DFT results

Task: estimate the B3LYP result for FePS3 (C2/m) (remark: it relaxed far from the starting structure).
Answer: spin magnetic moment μ_S on the iron atom 3.53 μB
When it is measured, the ordered moment is 4.52 μB (monoclinic layered, single crystal, for Fe, 2 K, single-crystal neutron diffraction).

Q: What does PBE+D3 give for monoclinic NiWO4 (remark: in its own antiferromagnetic order)?
A: The magnetic moment per atom is 0.0 μB/atom.

Q: What does r2SCAN with independent particles and G0W0's gap, at long wavelengths give for cubic KTaO3 (on the r2SCAN structure)?
A: The refractive index is 2.08 and the n_max − n_min is 0.000.
As measured, it has a refractive index of 2.14 (single crystal, long-wavelength electronic limit n_inf, extrapolated).

Task: estimate the r2SCAN result for bismite (Bi2O3).
Answer: cohesive energy per atom 3.90 eV atom⁻¹
As measured, it has a cohesive energy of 1735.6 kJ/mol, or 3.5977 eV per atom (298.15 K, enthalpy of atomisation at 298 K).

Task: estimate the CAM-B3LYP result for NaInO2 (R-3m) (on the r2SCAN structure).
Answer: calculated min. direct gap 6.67 eV
In experiments on it, the band gap is 3.9 eV (powder).

Task: estimate the PBE0 result for tetragonal BiOBr (P4/nmm).
Answer: calculated min. direct gap 4.43 eV
Experiment gives it a smallest direct gap of 3.0 eV (293 K, optical absorption).

Task: estimate the PBEsol, Reuss's bound at 300 K, on the crystal relaxed again in that result for NaVSi2O6 (C2/c).
Answer: incompressibility 109 GPa
In experiments on NaVSi2O6 (C2/c), the bulk modulus is 114.7 GPa (single crystal, single-crystal XRD in diamond-anvil cell to 11 GPa).

Task: estimate the PBE result for full-Heusler Mn2VGa.
Answer: ΔE_f -0.2 eV atom⁻¹

Q: What does r2SCAN0 give for anosovite-type Ta3N5 (remark: the highest polar mode's)?
A: The ν_TO(Γ) is 887 1/cm.

Task: estimate the vdW-DF-cx result for GdScO3 (Pnma) (remark: in its own antiferromagnetic order).
Answer: magnetic moment per atom 0.0 μB/atom

Task: estimate the revTPSS result for alpha-As2Te3 (C2/m).
Answer: ΔE_f 0.0 eV atom⁻¹
In experiments on it, the formation enthalpy is -37.656 kJ/mol (298.15 K).

Task: estimate the HSE06+D3 result for A15 Mo3Si.
Answer: G (polycrystalline average) 167 GPa, isotropic Young's modulus 424 GPa, ν (polycrystalline) 0.270, elastic constant C11 590 GPa, elastic constant C12 166 GPa and elastic constant C13 166 GPa
In experiments on it, the Young's modulus is 304.11 GPa and the C11 is 505 GPa (single crystal, nanoindentation).